Q: What does HSE06+D3 give for ScSBr (R3m)?
A: The ΔH_f is -2.03 eV per atom.

Task: estimate the DFT-r2SCAN result for Mg₂W₃N₅ (P6̄m2).
Answer: magnetization M 0.00 μ_B/atom

Q: What does DFT-r2SCAN give for Ba₃Y₂Zr₂Si₁₆N₂₈ (P3m1)?
A: The G is 122 GPa and the Young's modulus of elasticity is 302 GPa.

Task: estimate the HSEsol result for GaTaO₄ (I4₁md).
Answer: ΔH_f -2.58 eV per atom

Q: What does DFT-HSE06 give for Zn₂Al₂S₅ (P2₁)?
A: The calculated band gap is 4.28 eV.

Q: What does DFT-r2SCAN give for HfSnO4 (P21/c)?
A: The magnetization M is 0.00 μ_B/atom.

Q: What does r2SCAN+U give for MnV2O7 (P21)?
A: The G is 29 GPa and the Young's modulus of elasticity is 73 GPa.

Q: What does DFT-r2SCAN give for the (111) surface of MgAl2GeN4 (I-42m) (remark: may be polar)?
A: The surface energy γ is 2.65 J m-2.

Task: estimate the DFT-r2SCAN result for NaAgBeSiS4 (C2221).
Answer: magnetization M 0.00 μ_B/atom

Task: estimate the DFT-HSE06 result for KPb₄V₃O₁₂ (P3̄).
Answer: magnetization M 0.00 μ_B/atom

Task: estimate the DFT-HSE06 result for Ca₄PbO₅ (I4/m).
Answer: ΔH_f -2.54 eV per atom

Q: What does r2SCAN+rVV10 give for α-quartz-type GaAsO₄ (P3₁21)?
A: The magnetization M is 0.00 μ_B/atom.

Q: What does DFT-r2SCAN give for the (112) surface plane of MgCu₂Si₂ (I4/mmm)?
A: The surface energy γ is 1.07 J m-2.

Task: estimate the DFT-r2SCAN result for the (011) surface of Zr6AgAu2 (Fmmm).
Answer: surface energy γ 1.78 J m-2

Task: estimate the DFT-r2SCAN result for Fe5Al3 (Cmmm).
Answer: site magnetic moment (max.) 2.75 μ_B, μ_0M_s 1.44 T, absolute value of the spin polarization at E_F 34 % and energy by which FM order is favored over the best competing order 59 meV per magnetic atom

Task: estimate the DFT-HSE06 result for Zn2BeS3 (Cc).
Answer: calculated band gap 4.17 eV

Q: What does r2SCAN+rVV10 give for the (100) surface of Ba4TiBi4 (P-43n) (remark: may be polar)?
A: The surface energy γ is 0.55 J m-2.

Task: estimate the DFT-r2SCAN result for Ti₄TaC₄ (I4/m).
Answer: G 161 GPa and Young's modulus of elasticity 391 GPa

Q: What does DFT-PBEsol give for TaMoC (P3̄m1)?
A: The bulk modulus K is 281 GPa.

Task: estimate the r2SCAN, for its lowest face result for Ti₈Pt₈Ge₄Si₃Sb (I4̄m2).
Answer: surface energy 1.51 J m-2

Task: estimate the RPBE result for the (100) surface of CuNiO2 (C2/m).
Answer: hydrogen adsorption energy calculated with the RPBE functional -0.44 eV, DFT-RPBE OH adsorption energy 1.00 eV and difference in adsorption energy (H minus OH) calculated with the RPBE functional -1.45 eV

Q: What does DFT-r2SCAN give for Bi₂CuO₆ (I4/m)?
A: The calculated band gap is 0.08 eV.

Q: What does r2SCAN+rVV10 give for Mg₄In₁₅Bi (P4/mmm)?
A: The elongation of the equilibrium crystal habit is 1, the equilibrium crystal shape (ECS) flatness is 1.2, the average surface energy of the equilibrium crystal shape is 0.51 J m-2 and the formation energy of a 5 nm nanoparticle is 0.065 eV per atom.

Task: estimate the DFT-r2SCAN result for Y₂PdPb₆ (Fm3̄m).
Answer: volume 28.9 Å^3/atom

Task: estimate the r2SCAN+rVV10 result for CuInTeS (Cc).
Answer: ρ 5.60 g/cm3, E_compound − E_competing phases 24 meV per atom and cohesion energy 3.53 eV per atom

Experiment gives Cu(NO3)2 (Pmn21) a volume of 12.92 Å³/atom (diffraction).
Q: What does r2SCAN+U give for Cu(NO₃)₂ (Cmc2₁)?
A: The volume is 13.4 Å^3/atom.

Task: estimate the DFT-r2SCAN result for Ca6Nb10C15 (Im-3m).
Answer: G 143 GPa and Young's modulus of elasticity 346 GPa

Q: What does r2SCAN+rVV10 give for Li₂SiTeO₆ (R3)?
A: The ρ is 4.55 g/cm3, the E_compound − E_competing phases is 23 meV per atom and the cohesion energy is 4.87 eV per atom.

Experimentally, Ag2CdGeS4 (orthorhombic) has a band gap of 2.32 eV.
Task: estimate the DFT-HSE06 result for wurtz-stannite Ag₂CdGeS₄.
Answer: calculated band gap 1.79 eV

Task: estimate the r2SCAN+rVV10 result for TiS₂ (C2/m).
Answer: G 18 GPa and Young's modulus of elasticity 44 GPa

Q: What does DFT-r2SCAN give for SnS (P2₁3)?
A: The magnetization M is 0.00 μ_B/atom.

Task: estimate the DFT-r2SCAN result for Pd₅AuSn₂ (P4/mmm).
Answer: G 47 GPa and Young's modulus of elasticity 129 GPa